Calculated properties

With r2SCAN, we obtain for hexagonal RbMoAs (P63/m, hexagonal) a V/N of 30.3 Å^3/atom. Calculations on trigonal CaMgCdAs2 (P3m1, trigonal) with r2SCAN yield a V/N of 23.7 Å^3/atom. Calculations on T2-MgAl2C2 (P-3m1) with r2SCAN yield a V/N of 11.4 Å^3/atom. In experiments on MgAl2C2 (P-3m1), the volume is 11.49 Å³/atom (298 K, diffraction). Calculations on triclinic Li6Co3I14 (P-1, triclinic) with r2SCAN+rVV10 yield a V/N of 29.4 Å^3/atom.